| formula | symmetry | system | method | remark | result | experiment |
|---|---|---|---|---|---|---|
| Ga4Co2TaZr11 | Amm2 | - | rev-vdW-DF2 | - | density of electronic states g(E) within roughly 0.4 eV on either side of the Fermi level 1.075 states/eV per atom | - |
| ZnCdGePbAs4 | C2 | - | DFT (PBEsol) | - | density of electronic states g(E) within roughly 0.4 eV on either side of the Fermi level 0.175 states/eV per atom; excess enthalpy over a mechanical mixture of I-42m Zn2GePbAs4 and I-42m Cd2GePbAs4 0.809 meV atom⁻¹ | - |
| Au2ScYGe2 | P3m1 | Ni substitutional on Au (7-fold site), 1 out of 8 | DFT (r2SCAN) | - | density of electronic states g(E) within roughly 0.4 eV on either side of the Fermi level 0.158 states/eV per atom | - |
| AlNb2Ta | P4/mmm | - | optB88-vdW | - | density of electronic states g(E) within roughly 0.4 eV on either side of the Fermi level 0.724 states/eV per atom | - |
| MgBa2SbO6 | Fm-3m | Si substitutional on Sb, 1 out of 4 | hybrid DFT (HSE06) | doubtful: the average over energy may be far from the value at the Fermi level itself, and can even change the other way | density of electronic states g(E) within roughly 0.4 eV on either side of the Fermi level 0.485 states/eV per atom | - |
| rhombohedral Cr2Se3 | R-3 | - | DFT (PBEsol) | - | density of electronic states g(E) within roughly 0.4 eV on either side of the Fermi level 0.361 states/eV per atom; degree of spin polarisation around E_F 73.70 %; maximum local spin moment 2.981 μ_B | ordered moment = 2.6 μB (for Cr, 6.5 K, quoted from the magnetic structure study of Adachi et al.) |
| Bi2AgPt | P-3m1 | Si substitutional on Bi, 1 out of 18 | r²SCAN+SOC | - | density of electronic states g(E) within roughly 0.4 eV on either side of the Fermi level 0.364 states/eV per atom | - |
| NbB2 | P-3m1 | - | r²SCAN-L | - | density of electronic states g(E) within roughly 0.4 eV on either side of the Fermi level 0.353 states/eV per atom | - |
| Heusler SnCo2Mn | - | Pt substitutional on Sn, 1 out of 8 | DFT-LDA | - | density of electronic states g(E) within roughly 0.4 eV on either side of the Fermi level 0.673 states/eV per atom; degree of spin polarisation around E_F 7.13 %; total magnetic moment per cell 41.92 μ_B; maximum local spin moment 3.254 μ_B | - |
| Rh2Mg2Sr | I4/mmm | Ca substitutional on Mg, doped with 25% calcium | hybrid DFT (HSE06) | - | density of electronic states g(E) within roughly 0.4 eV on either side of the Fermi level 0.314 states/eV per atom | - |
| 1T-ZrTe2 | - | Pb substitutional on Zr, 1 out of 9 | vdW-DF3-opt1 | - | density of electronic states g(E) within roughly 0.4 eV on either side of the Fermi level 0.396 states/eV per atom | - |
| TiZr5HfN7 | Cm | P substitutional on N (site 2 of 7), 1 out of 21 | v2-sregTM | - | density of electronic states g(E) within roughly 0.4 eV on either side of the Fermi level 0.354 states/eV per atom | - |